HISS run on Hf3Se4 (C2/m) finished: calculated E_gap = 0.00 eV
GGA-PBEsol run on Fe7Ir(100) surface (I4/mmm, tetragonal), 4.0 Å film finished: net spin moment = 2.38 μB/atom
BLYP run on Mo2Sn3Te10 (C2/m, monoclinic) (remark: doubtful: it includes the strain energy of another functional's geometry) finished: heat of formation = 0.10 eV/atom
GGA-PBEsol run on Rh2Sb (Pnma) finished: V/N = 15.7 Å^3/atom [measured: volume = 15.89 Å³/atom (diffraction)]
GGA-PBEsol run on Hf3Zr9Mo3C13F2 (P1), close pair (remark: doubtful: the cell, or its vacuum, may be too small for this result) finished: pair binding energy (negative = bound) = 1.334 eV
BEEF-vdW run on Be2P2Ra (I4/mmm, tetragonal) finished: electron effective mass m* = 0.49 m_e
r2SCAN+SOC run on AlPd5Zn4(110) surface (P4/mmm, tetragonal), 8.8 Å film finished: electron work function = 4.75 eV
HSE run on Sb2ScY (Pmmn, orthorhombic) finished: density of states within about 0.2 eV of the Fermi energy = 0.093 states/eV per atom
PET-MAD-S 1.6+D3(BJ) (machine-learned potential) run on B2S2SeTe (P-1, triclinic) finished: incompressibility = 12 GPa
GGA-PBEsol run on Ag2AlY3 (C2/m, monoclinic) finished: density of states within about 0.4 eV of the Fermi energy = 0.808 states/eV per atom, shear modulus (VRH average) = 28.81 GPa, Young's modulus (Voigt–Reuss–Hill average) = 76.39 GPa, Poisson's ratio (Hill) = 0.326, isotropic aggregate VP = 4.269 km/s, transverse acoustic velocity vT in polycrystalline form = 2.171 km/s
PET-MAD-S 1.6 (machine-learned potential) run on Pt2RhSc4Zn(10-10) surface (R-3m, rhombohedral), 5.3 Å film finished: surface energy = 1.56 J/m²
GGA-PBEsol run on Ni7Sn8 (P2/m, monoclinic), neutral Sn-site vacancy (V_Sn) (next to 5 Ni and 1 Sn), 30-atom cell finished: density of states within about 0.4 eV of the Fermi energy = 0.496 states/eV per atom
PBEsol+DMFT run on CuO4Rh2 (Fd-3m, cubic), F dopant on an O site (F_O), 1 in 16 (remark: doubtful: differences from other cells or methods may come from unequal k-meshes, smearings or other settings) finished: largest paramagnetic-state d-shell local moment at long times = 0.068 Bohr magnetons, maximum short-time (τ = 0) d-shell moment = 1.063 Bohr magnetons
GGA-PBEsol run on Sn3GeS4Se4, sheet finished: electron affinity χ = 5.44 eV
rMS-RPBEl run on STa3Te (Cmcm, orthorhombic) finished: density of states within about 0.4 eV of the Fermi energy = 0.601 states/eV per atom
DFT-LDA run on Ag2HgS2Se2Sn (C2, monoclinic), Te dopant on a Se site (Te_Se), 1 in 8 (remark: doubtful: it includes the strain energy of another functional's geometry) finished: substitutional energy = 0.29 eV
WC run on D022 InPd3, Ag dopant on a Pd site (Ag_Pd) (site 1 of 2), 1 in 24 finished: density of states within about 0.4 eV of the Fermi energy = 0.512 states/eV per atom
r²SCAN run on NbSnPb (Cc) finished: density ρ = 9.894 g/cm³, mean distance to the closest neighbouring atom = 2.924 Å, a = 9.988 Å, length of lattice vector b = 5.774 Å, c-axis length = 10.95 Å, β (conventional cell) = 117.1 degrees
optPBE-vdW run on Cd2Pb2S3Se (R-3m, rhombohedral), Te dopant on a Se site (Te_Se), 1 in 4 (remark: doubtful: it includes the strain energy of another functional's geometry) finished: substitutional energy = 0.69 eV
r²SCAN run on Pt5S4Se3Te3 (P1, triclinic), P dopant on a S site (P_S) (site 4 of 4), 1 in 8 finished: density of states within about 0.4 eV of the Fermi energy = 0.213 states/eV per atom
GGA-PBEsol run on AgSn4Sb5 (I4/mmm), neutral Sn-on-Ag antisite, 50-atom cell finished: density of states within about 0.4 eV of the Fermi energy = 0.489 states/eV per atom
DFT-LDA run on CsF6HgSc (P312, trigonal), neutral interstitial O atom (O_i), 27-atom cell, from the pure elements (remark: doubtful: it includes the strain energy of another functional's geometry) finished: formation energy = 1.68 eV
r²SCAN run on Al5HfIr (P4/mmm, tetragonal) finished: a = 4.186 Å, c-axis length = 6.711 Å
PET-OMat-S (machine-learned potential) run on GeLiLuNi (F-43m, cubic) finished: min. optical phonon freq. at Γ (imag. as negative) = 155.1 cm^-1